Computed values

optB88-vdW gives In2BaO4 [P2_1/c] a lattice constant a of 10.477 Å, a lattice constant b of 5.892 Å, a lattice constant c of 14.566 Å and a cell angle β of 109.86 degrees.
In experiments on PbPd3 (Pm-3m), the volume is 16.16 Å³/atom (diffraction). MACE-MPA-0 (a learned potential that was trained on PBE), at its own relaxed structure and not DFT's predicts that PbPd3 [Pm-3m] has a volume of 17.5 Å³/atom.
In the lab, CuBr (F-43m) shows a zone-centre LO phonon of 170 cm⁻¹ (zincblende, 40 K). DFT (PBEsol) predicts that gamma-CuBr [F-43m] has a highest phonon at Γ with LO-TO splitting of 165 cm⁻¹ and a LO phonon at Γ of 165 cm⁻¹.
Experiment gives Ni3Ti (P63/mmc) a = 5.11, c = 8.32 Å (DO24). PBE0 predicts that η-Ni3Ti has a lattice constant a of 5.035 Å and a lattice constant c of 8.241 Å.
r2SCAN+D4 predicts that marokite (Mn2CaO4) has an energy of formation of -2.54 eV/atom.
revTPSS gives delta-MoN [P6_3mc] a net moment of 0.00 μB/atom.
In the lab, FeNdO3 (Pnma) shows a = 5.589, b = 7.762, c = 5.449 Å (293 K, diffraction, on the paper's own axes). r2SCAN+D3 gives orthorhombic FeNdO3 a lattice constant a of 5.597 Å, a lattice constant b of 7.744 Å and a lattice constant c of 5.433 Å.
Experimentally, GaAsO4 (P3121) has a C11 of 59.3 GPa (by Brillouin spectroscopy, on a single crystal) and a C12 of 21.1 GPa (single crystal, Brillouin spectroscopy). vdW-DF-cx predicts that quartz-type GaAsO4 has an isotropic shear modulus of 21.6 GPa, an isotropic Young's modulus of 53.7 GPa, an isotropic Poisson's ratio of 0.241, an elastic constant C11 of 50.9 GPa, an elastic constant C12 of 19.1 GPa and an elastic constant C13 of 21.8 GPa.
revPBE gives In5RhCe [P4/mmm] an energy of formation of -0.43 eV/atom.
HSE06 hybrid DFT predicts that NiDySb [F-43m] (on the r2SCAN structure) (remark: 4f levels left out) has a calculated least direct gap of 1.54 eV.
RPBE gives GdB6 [Pm-3m] (remark: in its own antiferromagnetic order) a net moment of 0.00 μB/atom.
r2SCAN+D3 predicts that A15 Mo3Al [Pm-3n] has an energy of formation of -0.26 eV/atom.